DFT results

Compound; Space group; Method; Calculated bandgap energy [eV]; expt.
C4HfNb4Sn; R-3m, No. 166; DFT (r2SCAN); 0.00; -
LiPaN2; R-3m; hybrid DFT (HSE06); 3.02; -
β-palladium hydride; -; DFT (r2SCAN); 0.00; band gap = 0 eV (a metal, no gap)
BiCaI; C2/m, No. 12; r²SCAN+rVV10; 0.76; -